DFT-PBEsol gives Sc<sub>3</sub>CP in No. 63 a θ<sub>D</sub> from elastic constants of 576.9 K.

DFT-r2SCAN gives a neutral O-site vacancy (next to 1 Cr and 2 Pd) in a sheet of Pd<sub>2</sub>CrO<sub>6</sub> (27-atom cell) an out-of-plane distance between the outermost atoms of 2.107 Å, a mean outward NN displacement Δr around the defect of 0.036 Å and a maximum atomic displacement in the host lattice of 0.320 Å.

HISS predicts that a slab cut parallel to the (001) plane of NiRuSi (about 10 Å thick (on the ordered crystal's own axes), with Ir for the outermost Ni) has a density of states within about 0.2 eV of the Fermi energy of 0.429 states/eV per atom.

r2SCAN+D3(BJ) gives GeSbSe<sub>3</sub> in No. 148 a formation energy per atom of -0.28 eV/atom.

optB88-vdW gives a neutral Cd vacancy (site 2 of 2) in Cd4Sn5GeO16 in P-1 (26-atom cell, from the pure elements) (remark: doubtful: it includes the strain energy of another functional's geometry) an E<sub>form</sub> of 5.33 eV.

B1WC predicts that a neutral Ge vacancy (site 1 of 2) in ScGe2TaO8 in I-4m2 (24-atom cell) (remark: doubtful: differences from other cells or methods may come from unequal k-meshes, smearings or other settings) has a maximum site-projected spin moment of 0.716 Bohr magnetons.

Experiment gives MoTe2 (P63/mmc) an electron affinity of 4.14 eV (film, 5.6 nm, UPS valence edge combined with the Tauc gap). LAK predicts that a 2D sheet of MoTe<sub>2</sub> in No. 187 (1 layer) has an E<sub>vac</sub> − E<sub>CBM</sub> of 3.67 eV.

MVS gives a slab cut parallel to the (0001) plane of Co<sub>2</sub>Se<sub>3</sub> (about 10 Å thick) (remark: doubtful: the cell's symmetry or starting geometry may have kept it from a lower structure) a computed band gap E<sub>g</sub> of 0.00 eV.

DFT-PBEsol gives a (010)-oriented TiSi2-type Al<sub>2</sub>Ru surface (12.0 Å film) a γ<sub>surf</sub> of 2.63 J/m^2.

DFT-r2SCAN gives InPtMg in No. 216 a density of states within about 0.4 eV of the Fermi energy of 0.413 states/eV per atom.

DFT-r2SCAN predicts that a (100)-oriented Li<sub>2</sub>KSbSe<sub>4</sub> surface in No. 121 (3.5 Å film) has an E<sub>vac</sub> − E<sub>VBM</sub> of 5.98 eV.

PBEsol+U gives Gd incorporated on the Sr sublattice (4-fold site) in HfSrO<sub>3</sub> in No. 63 (1 in 8) (remark: doubtful) a net μ<sub>spin</sub> per cell of 7.148 Bohr magnetons and a maximum site-projected spin moment of 6.889 Bohr magnetons.

DFT-r2SCAN gives a (11-20)-oriented Ni<sub>3</sub>Pt<sub>2</sub>Co<sub>2</sub> surface in No. 166 (6.5 Å film) a γ<sub>surf</sub> of 2.08 J/m^2.

DFT-PBEsol predicts that the (100) surface of WCo2Pt in I-4m2 (9.1 Å film) has a γ<sub>surf</sub> of 3.26 J/m^2.

DFT-PBEsol predicts that RuMn<sub>4</sub>W in No. 216 (remark: doubtful: the average over energy may be far from the value at the Fermi level itself, and can even change the other way) has a density of states within about 0.4 eV of the Fermi energy of 1.279 states/eV per atom.

DFT-PBEsol gives VSnS4 in P21/c a total magnetic moment per atom of 0.19 μB/atom.